Computed values

Rb2Sn2O3 (I213) was studied in r2SCAN+rVV10, where its formation energy equals -1.62 eV per atom.
Cu2HgSiTeS3 (Cm) was studied in r2SCAN+rVV10, where its B<sub>0</sub> equals 73 GPa.
Al<sub>2</sub>Pt<sub>2</sub>Y (I4/mmm) was studied in r2SCAN, where its cell volume per atom equals 18.5 A^3/atom.
BaPt2SnBi (P21/m) was studied in r2SCAN, for the best-conducting or the mean polarisation (remark: above a zero of ε1 at 3.51 eV that is too damped to count), where its ħω_p of the lowest plasmon (most conductive polarisation or polarisation average) equals 11.56 eV.
Zr3GaC (Cmcm) was studied in r2SCAN, where its ρ(300 K) for 8 nm × 8 nm wire (r2SCAN, SOC-corrected where applicable) equals 26.7 μΩ·cm, its electron transport relaxation time τ<sub>tr</sub> at 300 K (Drude model, r2SCAN, incl. any SOC correction) equals 8.4 fs, its Ziman resistivity ρ<sub>e</sub>-ph at T = 77 K (r²SCAN plus SOC correction, if any) equals 5.91 μΩ·cm, its plasma frequency ω<sub>p</sub> (r²SCAN, with any spin-orbit correction) equals 3.78 eV, its (1/ρ)(dρ/dT) of the phonon-limited resistivity at 300 K in r2SCAN with any SOC correction equals 0.377 % per K and its resistivity anisotropy ρ<sub>max</sub>/ρ<sub>min</sub> equals 3.77.
Within r2SCAN, Hf<sub>4</sub>HgRh (P4/mmm) is found to have a B<sub>0</sub> of 137 GPa.
Bi<sub>2</sub>CaSe<sub>4</sub> (R-3m) was studied in AMSET without the carriers' screening of phonons (r2SCAN's bands fitted to HSE06's, with spin-orbit coupling), where its ratio of POP to total scattering rate for electrons in the pristine crystal at T = 600 K equals 98 %, its thermoelectric power factor (PF) anisotropy ratio, best/worst axis, with electron doping optimised for the best axis (AMSET, T = 600 K) equals 9.3, its maximum n-type power factor along the best axis at 600 K (AMSET) equals 3.4 μW/(cm K²), its electrical conductivity at an electron concentration of 10¹⁹ cm⁻³ and 600 K (AMSET) equals 79 S/cm and its μ<sub>e</sub> (n = 10¹⁹ cm⁻³, 600 K, AMSET) equals 49 cm²/Vs.
FeCr(PO4)2 (P21/m) was studied in r2SCAN+U, where its largest local moment equals 3.96 μ_B, its magnetization equals 0.00 T and its energy change from FM to the most stable non-FM ordering equals -35 meV per magnetic atom.
CsMg4P3 (P4/mmm) was studied in HSE06, where its theoretical smallest valence-to-conduction band separation at the same k-point equals 2.17 eV, its crystal density equals 2.66 g/cc and its E<sub>hull</sub> (compound itself excluded from the hull) equals -5 meV atom⁻¹.
Within r2SCAN, La4Mg3Al (R-3m) is found to have a color coordinate difference a* − b* of -2.0.
Within r2SCAN, the (321) surface of Nb<sub>11</sub>W<sub>5</sub> (Pm-3m) is found to have a surface energy γ of 2.85 J/m2.
Within r2SCAN+rVV10, Bi<sub>2</sub>La<sub>4</sub>O (I4/mmm) is found to have a B<sub>0</sub> of 65 GPa.
Within a fit to the RPA's screening (on r2SCAN's bands), GaN<sub>3</sub>Sr<sub>3</sub> (P6<sub>3</sub>/m) is found to have a screening parameter μ of 1.26 Å⁻¹.
Within Boltzmann equation in the hybrid HSE06, with Zn's mass set to 24.3, ordered Mg<sub>0.8</sub>Zn<sub>0.2</sub>Se (P2<sub>1</sub>) (temperature: 300, grain: 20, mass of: Zn, mass: 24.3) is found to have a direction-averaged κ<sub>L</sub> (20 nm grains, 300 K, HSE06 phonon BTE, one element's mass modified) of 3.83 W m⁻¹ K⁻¹.
H<sub>2</sub>InZr<sub>3</sub> (P4/mmm) was studied in r2SCAN, where its modulus of elasticity in shear equals 64 GPa and its elastic modulus equals 162 GPa.
Within r2SCAN, the (20-1) surface of Ba<sub>4</sub>Ir<sub>3</sub>NdO<sub>12</sub> (C2/m) is found to have a surface energy γ of 1.00 J/m2.
Within r2SCAN+rVV10, AsSc<sub>3</sub>Te<sub>2</sub> (R-3m) is found to have a cell volume per atom of 23.5 A^3/atom.
Within r2SCAN+rVV10, Gd<sub>4</sub>O<sub>4</sub>Se<sub>3</sub> (Amm2) is found to have a cell volume per atom of 18.4 A^3/atom.
Sc3Hf2Sb3 (P63/mcm) was studied in r2SCAN+rVV10, where its net spin moment equals 0.00 μ_B/atom.
Within HSE06, Ga<sub>2</sub>O<sub>6</sub>Sr<sub>3</sub> (R-3) is found to have a theoretical smallest valence-to-conduction band separation at the same k-point of 4.47 eV, a crystal density of 4.63 g/cc and an E<sub>hull</sub> (compound itself excluded from the hull) of 45 meV atom⁻¹.
Within r2SCAN+rVV10, InAlTe2 (I4/mcm) is found to have a formation energy of -0.45 eV per atom.
Within r2SCAN+rVV10, ThGeO4 (I41/amd) is found to have a modulus of elasticity in shear of 56 GPa and an elastic modulus of 152 GPa.
K2Ni3F8 (R-3m) was studied in r2SCAN+U (remark: the magnetic order is undecided), where its largest local moment equals 1.75 μ_B, its magnetization equals 0.36 T and its energy change from FM to the most stable non-FM ordering equals 0.0 meV per magnetic atom.
Within Meep, on r2SCAN, Al<sub>2</sub>MnSi (P6<sub>3</sub>/mmc) is found to have a wire-grid polarizer extinction ratio at 365 nm of 48.4 dB and a transmittance of the wire-grid polariser at a wavelength of 365 nm of 54 %.
Within r2SCAN, BaPSn (P4/nmm) is found to have a net spin moment of 0.00 μ_B/atom.
The (001) surface of AgIn<sub>3</sub>P<sub>2</sub>Se<sub>2</sub> (P-4m2) was studied in r2SCAN+rVV10 (remark: may be polar), where its surface energy γ equals 1.00 J/m2.
CrGaO<sub>6</sub>Te (P4<sub>2</sub>nm) was studied in r2SCAN+U, where its modulus of elasticity in shear equals 117 GPa and its elastic modulus equals 297 GPa.
MoO<sub>33</sub>Ta<sub>12</sub> (C2) was studied in the Bethe-Salpeter equation (on r2SCAN's bands), where its E<sub>b</sub>^BSE (lowest singlet exciton) equals 0.755 eV and its energy difference ΔE between the first non-dark singlet state and the lowest singlet state equals 426 meV.
Experimentally, Na3SbO4 (P2/c) has a volume of 12.21 Å³/atom (diffraction). Within r2SCAN, Na3SbO4 (P2/c) is found to have a cell volume per atom of 12.1 A^3/atom.
AgHg<sub>2</sub>InS<sub>4</sub> (Pmn2<sub>1</sub>) was studied in r2SCAN, where its modulus of elasticity in shear equals 15 GPa and its elastic modulus equals 41 GPa.
LuCuAs2 (P4/nmm) was studied in r2SCAN, where its formation energy equals -0.85 eV per atom.
Within PBEsol, NiTiY (P4/nmm) is found to have a formation energy of -0.32 eV per atom.